rhombohedral YLiO2 (#166) / LDA / lowest zone-center optical phonon frequency (negative if imaginary): 74.01 cm⁻¹
tetragonal HfSn2 (#140) / r2SCAN+D3(BJ)-ATM / calculated band gap: 0.00 eV
corundum V2O3 (#167), +2% biaxial strain in the (11-20) plane / GGA-PBEsol / mean density of states in a window of roughly ±0.2 eV centred on EF: 0.321 states/eV per atom / degree of spin polarisation around EF: 8.85 % / maximum local spin moment: 0.874 μ_B / strain energy Es: 9.705 meV/atom / average in-plane stress (tensile positive): 8.149 GPa [measured: unstrained V2O3 (R-3c): ordered moment 1.2 μB (for V)]
rhombohedral MgCN2 (#166), -1% uniaxial strain along [0001] / GGA-PBEsol / calculated minimum direct band gap: 4.450 eV
tetragonal ordered In0.25Ga0.25Al0.5N (#121), -1.2% biaxial strain in the (001) plane / HSE06 / calculated minimum direct band gap: 3.174 eV
tetragonal Mn8BC3 (#89) / PET-OMat-S (machine-learned potential) / formation energy per atom: -0.05 eV/atom
rhombohedral ordered Ga0.25Al0.75N (#160), -2% biaxial strain in the (0001) plane / GW (G₀W₀@PBE) / calculated minimum direct band gap: 4.677 eV [measured: Ga0.25Al0.75N (alloy, P63mc): band gap 5.2 eV (film, doped, 295 K, photoluminescence)]
monoclinic Pb2ZnO2Cl2 (#12) / LDA (remark: without LO-TO splitting) / highest optical phonon frequency at Γ: 577 cm⁻¹
SrLa2SnO6 (R3) / r²SCAN / formation energy per atom: -3.01 eV/atom
trigonal SrZnSbH (#156) / HSE06 / calculated minimum direct band gap: 2.190 eV / mh* (harmonic average over directions): 0.191 m0
Sn3ZnO4 (Amm2), -3% biaxial strain in the (001) plane / MACE-MPA-0+D3(BJ) (machine-learned potential) / lowest zone-center optical phonon frequency (negative if imaginary): 47.78 cm⁻¹
hexagonal Be5Zr (#191) / RPA@r2SCAN / formation energy per atom: -0.26 eV/atom
monoclinic Sr2SnO2SeS (#8) / r²SCAN / lattice parameter along the a axis: 12.17 Å / b-axis length: 3.891 Å / c-axis lattice parameter: 7.172 Å / density: 4.991 g/cm3 / mean NN distance: 2.320 Å / conventional-cell β: 121.1 °
monoclinic InBr2I (#12) / TASK (remark: doubtful) / mh* (harmonic average over directions): 0.737 m0
trigonal Ca2MgS3 (#164) / vdW-DF-C09 / volume: 20.8 Å3/atom
tetragonal MgSe (#136), +3.38% shear strain between [001] and [110] / PET-MAD-S 1.6 (machine-learned potential) / isotropic average of the lattice thermal conductivity tensor at room temperature: 9.206 W m-1 K-1 / phonon thermal conductivity κph in the plane normal to c at room temperature: 8.149 W m-1 K-1 / κL,c(300 K): 11.32 W m-1 K-1 / average lattice thermal conductivity of the isotopically pure crystal at room temperature: 9.630 W m-1 K-1